Computed values

Crystal, Space group, Case, Theory, Remark, Result, experimental value
SnScBa, "P4/nmm, No. 129", -, r²SCAN+rVV10, -, N(E) within ~0.2 eV of EF 1.142 states/eV per atom, -
Ti4IrCo, P4/mmm, "Hf substituting for Ti (next to 4 Co, 1 Ir and 9 Ti), 1 in 16", r2SCAN, -, substitution energy 0.27 eV, -
ZrS3, "P21/m, No. 11", "2D sheet, 2-layer slab", r²SCAN+D3(BJ), -, IP 6.26 eV, -
Tb2O2Te, "I4/mmm, No. 139", -, HSE06, -, magnetic moment per atom 2.40 Bohr magnetons per atom, -
cubic Sn6SiO8, F-43m, "Re at the Sn position, Re doping level: 16.7%", HSE06, -, calculated largest energy gap near the Fermi level 0.613 eV; calculated HOMO-LUMO energy gap ΔEHL 0.000 eV, -
CrPO5, Cc, "neutral O vacancy (site 2 of 5), 28-atom cell", HSE06, doubtful, calculated largest energy gap near the Fermi level 1.694 eV, -
NaGaSe2, I-42d, -, GW (G0W0@PBEsol), -, calculated bandgap energy 3.00 eV, -
Hf8C3N4, "C2/m, No. 12", "Ge_C (site 1 of 2), 1 out of 6", OFR2, -, N(E) within ~0.4 eV of EF 0.261 states/eV per atom, -
Al8Ag, "I4/mmm, No. 139", "(100) facet, thickness t = 12.8 Å", HSE06, -, workfunction 4.20 eV, -
AlFeF6, "P-31c, No. 163", "Al_Fe[0], 48-atom cell, μi = μi(pure element)", HSE06, -, formation energy -3.94 eV, -
Hf2RhZn, -, "(110) film, about 9 Å thick", HSEsol, -, calculated bandgap energy 0.00 eV, -
Si4C, R-3m, "(11-20) surface, 3.5 Å film", HSE06, -, workfunction 4.69 eV, -
Sn3Ge4, "P-1, No. 2", -, LDA, -, N(E) within ~0.4 eV of EF 0.080 states/eV per atom, -
CdSr2As2, "Cmc21, No. 36", "(100) facet, thickness t = 8.8 Å", HSE06, -, γ_surf 0.87 J/m², -
SnPb4SSe4, "I4/m, No. 87", -, r2SCAN, -, average volume per atom 28.5 Å³/atom, -
MgCa4Sr, -, "(110) surface slab, approximately 8 Å thick, indexed in the ordered unit cell, with La on the outermost Ca sites", LDA, -, N(E) within ~0.2 eV of EF 1.560 states/eV per atom, -
Mn2ZrWO8, Cmmm, "(010) surface, 7.0 Å film", HSE06, not the ground state, max. atomic spin moment ms 3.508 μ_B, -
CrMnYSi2, "I-4m2, No. 119", "C_i[0], 25-atom supercell", BLYP, -, N(E) within ~0.4 eV of EF 0.707 states/eV per atom; electron spin polarization in an energy window around EF -0.03 %; net μ_spin per cell 4.764 μ_B; max. atomic spin moment ms 2.622 μ_B, -
PbTe3, P4/nmm, "(100) surface, 6.7 Å film", HSE12, -, calculated bandgap energy 0.00 eV, -
CuAl2O4, Fd-3m, -, PBEsol, -, average volume per atom 9.4 Å³/atom, volume 9.33 Å³/atom (diffraction)
Al8Sc3La, "P3m1, No. 156", "V_Sc[0] (next to 12 Al, 1 La and 3 Sc), 36-atom cell, μi = μi(pure element)", r²SCAN+D3(BJ)-ATM, -, formation energy 2.93 eV, -
TaYN2O, "Pmc21, No. 26", -, PBEsol, -, K0 180 GPa, -
Mn3MoTi2, "P4/mmm, No. 123", -, r2SCAN, -, average volume per atom 13.1 Å³/atom, -
HfCuNS, "R-3m, No. 166", "(11-20) facet, thickness t = 7.2 Å", PBEsol, -, electron affinity χ 4.27 eV, -